First-principles data

ordered Cd0.75Hg0.25Te (P3m1) was studied in Stillinger-Weber (force field), where its lowest zone-center optical phonon frequency (negative if imaginary) equals 31.56 cm^-1.

Nb2W5 (C2/m) was studied in GGA-PBEsol, where its a-axis length equals 9.546 angstrom, its unit-cell parameter b equals 4.502 angstrom, its unit-cell edge length c equals 5.280 angstrom, its density equals 16.26 g/cm3, its mean NN distance equals 2.746 angstrom and its lattice parameter β (conventional cell) equals 95.84 degrees.

A sheet of Bi2BrICl4 (+1.5% equibiaxial in-plane strain) was studied in RPBE, where its orientationally averaged effective hole mass (harmonic average) equals 3.076 m_0.

Within GGA-PBEsol, zinc-blende InBi is found to have a volume of 37.6 Å3/atom. When InBi (P4/nmm) is measured, the volume is 29.88 Å³/atom (diffraction).

Ga2AlInAsBi3 (Cm) ([010] axis strained uniaxially by -1%) was studied in GGA-PBEsol, where its computed band-gap energy equals 0.00 eV.

MgGeN2 (R-3m) was studied in GGA-PBEsol, where its a-axis length equals 2.964 angstrom, its unit-cell edge length c equals 14.92 angstrom, its density equals 5.482 g/cm3, its mean NN distance equals 2.079 angstrom, its min. N–1NN distance equals 2.040 angstrom and its longest N–X distance (X = first-shell neighbor) equals 2.197 angstrom. As measured, MgGeN2 (Pna21) has a density of 4.41 g/cm³ (X-ray density, X-ray powder diffraction).

ZrTiV2Co4Si4 (Pm) (under biaxial strain of -2% in the (001) plane) was studied in PET-OMat-S (machine-learned potential), where its volume equals 12.7 Å3/atom.

ordered GdGe0.5Si0.5 (Amm2) was studied in PET-OMat-S (machine-learned potential), where its volume equals 23.2 Å3/atom.

Within MACE-MPA-0 (machine-learned potential), HTaO3 (R-3c) is found to have an E_form of -2.21 eV/atom.

CrMoN2 (P-3m1) was studied in GGA-PBE (remark: doubtful), where its E_form equals -0.45 eV/atom.

Within CHGNet 0.3.0+D3(BJ) (machine-learned potential), ordered Sc0.75In0.25N (Pm-3m) (under biaxial strain of -1.6% in the (001) plane) is found to have a strain energy E_s of 4.916 meV/atom and an average of the two in-plane principal stresses (tension taken as positive) of -4.484 GPa.

Within HSE06@PBE, GaBNAs (P-6m2) ([11-20] axis strained uniaxially by +2%) is found to have a computed band-gap energy of 1.04 eV.

Within GGA-PBEsol, ScIn2N3 (Cmc2_1) ([001] axis strained uniaxially by -1%) is found to have a strain energy E_s of 0.460 meV/atom and a uniaxial stress (tension positive) of -0.958 GPa.

orthorhombic tridymite (SiO2) (C222_1) was studied in RPBE, where its electron effective mass m* equals 6.79 m_0. Experimentally, SiO2 (amorphous) has an electron mass of 0.5 m_e (film, tunnelling effective mass, thermally grown thin oxide, Fowler-Nordheim tunnelling).

RuCuAl4 (Cmmm) (under biaxial strain of -0.5% in the (100) plane) was studied in LAK, where its mean density of states in a window of roughly ±0.2 eV centred on E_F equals 0.289 states/eV per atom.

Within HSE, ordered Ga0.5Al0.5N (P3m1) is found to have a computed minimum direct band gap of 4.218 eV.